PBE+D3(BJ) predicts that InBPAs in Pmm2 (remark: doubtful: it includes the strain energy of another functional's geometry) has a formation energy from the elements of 0.15 eV atom⁻¹.
LDA gives Cr2S3 in R-3 a maximum spin magnetic moment on a single atom of 2.043 μB. When it is measured, the ordered moment is 1.82 μB (β, for Cr, 4.2 K, Cr III site).
r²SCAN gives RuCo<sub>11</sub> in Pmm2 ((001) in-plane biaxial strain of -3%) a net magnetic moment μ of 1.63 Bohr magnetons per atom.
PET-OMat-S (machine-learned potential) gives SiGe5N8 in Pm an atomic volume of 12.3 A^3/atom.
RPBE predicts that AgO in P42/mmc has a calculated band-gap energy of 0.00 eV. Measurements on AgO (P21/c) find a band gap of 1.1 eV (upper end of a quoted experimental range).
SCAN predicts that BaTl<sub>2</sub> in P6/mmm (remark: doubtful: it includes the strain energy of another functional's geometry) has a formation energy from the elements of -0.50 eV atom⁻¹.
SevenNet-0 (machine-learned potential) predicts that ordered Cd<sub>0.5</sub>Hg<sub>0.5</sub>S in P3m1 has an elastic stiffness coefficient c<sub>44</sub> of 10.34 GPa, a VRH Poisson's ratio of 0.385, a longitudinal acoustic velocity (polycrystalline average) of 3.356 km/s, a v<sub>t</sub> (polycrystal) of 1.450 km/s and a Debye characteristic temperature from elastic data of 163.0 K.
PBE predicts that Te<sub>2</sub>MoS<sub>9</sub> in Cmmm has an atomic volume of 28.6 A^3/atom.
PBE+D3(BJ) predicts that antimony tritelluride (Sb<sub>2</sub>Te<sub>3</sub>) in R-3m (under an applied pressure of 6 GPa) has a lowest zone-center optical phonon frequency (negative if imaginary) of 64.64 1/cm.
PBE gives TaRuP<sub>2</sub> in Pmm2 (fixed TaNbP<sub>2</sub> cell) a mean density of states in a window of roughly ±0.2 eV centred on E<sub>F</sub> of 0.672 states/eV per atom.
r²SCAN gives Sc2GeSnO7 in Cm an average of the 4 shortest interatomic distances from the Sn site of 1.961 Å.
PET-MAD-S 1.6 (machine-learned potential) predicts that ZnSiN2 in P3m1 has a lowest zone-center optical phonon frequency (negative if imaginary) of 180.8 1/cm.
LDA predicts that wolframite-type scandium orthoniobate in P2/c ((001) in-plane biaxial strain of -2%) has a calculated direct band gap of 3.559 eV. When unstrained ScNbO4 (monoclinic wolframite-type, P2/c) is measured, the band gap is 4.8 eV (powder, UV-vis diffuse reflectance).
B3LYP predicts that strontium hafnium oxide (SrHfO<sub>3</sub>) in R3m (under an applied pressure of 5 GPa) has a calculated direct band gap of 6.104 eV. In experiments on SrHfO3 (Pnma), the band gap is 6.1 eV (film, spectroscopic ellipsometry).
r²SCAN+rVV10 gives HfWO<sub>5</sub> in I4mm a calculated band-gap energy of 1.87 eV.
PBE predicts that Ba3Sr3Sn2S2 in P-4m2 has a crystallographic density D<sub>x</sub> of 4.045 g/cm³, a mean NN distance of 3.136 Å, an a of 5.859 Å, a cell parameter along the c axis of 11.68 Å and an average of the 12 shortest interatomic distances from the Sn site of 4.138 Å.
PW91 predicts that ordered Zr<sub>0.5</sub>Hf<sub>0.5</sub>O<sub>2</sub> in P-4m2 has a lowest zone-center optical phonon frequency (negative if imaginary) of 79.66 1/cm.
rev-vdW-DF2 predicts that PbSnI4 in R-3m (+0.5% biaxial strain in the (0001) plane) has a hole conductivity effective mass (directional harmonic mean) of 0.857 m_e, an elastic strain energy of 0.168 meV per atom and a half-trace of the in-plane stress tensor (compression negative) of 0.139 GPa.
r²SCAN+D3(BJ)-ATM gives TiSiC<sub>2</sub> in R3m (uniaxial [0001] strain of -1.6%) an atomic volume of 11.5 A^3/atom.
PBE predicts that PbZrO3 in I4/mcm has an atomic volume of 14.4 A^3/atom. Measurements on PbZrO3 (Pbam) find a volume of 14.27 Å³/atom (100 K, diffraction).
WC predicts that CsRbSCl<sub>6</sub> in P4/nmm has an atomic volume of 27.6 A^3/atom.
PBE predicts that cubic TbNi4Sb12 in Im-3 has an a of 9.310 Å.
PBE gives Pb2SeTe in R-3m a B<sub>0</sub> of 43 GPa.
PET-MAD-S 1.6 (machine-learned potential) gives NaMgP in P6<sub>3</sub>mc a formation energy from the elements of -0.61 eV atom⁻¹.
PBEsol predicts that Pb<sub>6</sub>S<sub>5</sub>Se in P-3m1 has an a of 4.196 Å, a cell parameter along the c axis of 20.57 Å, a crystallographic density D<sub>x</sub> of 7.847 g/cm³ and a mean NN distance of 2.961 Å.
r²SCAN predicts that B35 iron monogermanide (treated as non-magnetic) (remark: doubtful) has a mean density of states in a window of roughly ±0.4 eV centred on E<sub>F</sub> of 1.454 states/eV per atom.
HSE06@PBE predicts that wurtzite indium(III) phosphide in P6<sub>3</sub>mc (uniaxial [0001] strain of -1%) has a calculated band-gap energy of 1.38 eV. In the lab, InP (P63mc) shows a band gap of 1.42 eV (nanostructure, 300 K, photoluminescence).
PBE predicts that TaMo<sub>2</sub> in Fmmm ((001) in-plane biaxial strain of +0.75%) has an a of 3.229 Å, a lattice parameter b of 4.631 Å, a cell parameter along the c axis of 13.37 Å, a crystallographic density D<sub>x</sub> of 12.39 g/cm³, a mean NN distance of 2.722 Å and a minimum distance from Mo to its nearest neighbors of 2.692 Å.
GFN1-xTB (tight binding) gives 2H-tungsten disulphide in P6<sub>3</sub>/mmc ((0001) in-plane biaxial strain of +3%, no out-of-plane cell relaxation) (remark: without LO-TO splitting) a maximum zone-center phonon frequency (no LO-TO splitting) of 430 1/cm. In the lab, WS2 (P63/mmc) shows a highest zone-centre phonon of 438 cm⁻¹ (at 300 K, by infrared reflectance, on a pressed pellet).
HSE06 predicts that Cs<sub>2</sub>WI<sub>6</sub> in Fm-3m has a calculated band-gap energy of 0.00 eV.
AM05 predicts that ordered ZnSe<sub>0.5</sub>Te<sub>0.5</sub> in R3m has an atomic volume of 25.4 A^3/atom.
HSE06@PBE predicts that PbCdSeTe in R3m has a calculated band-gap energy of 0.50 eV.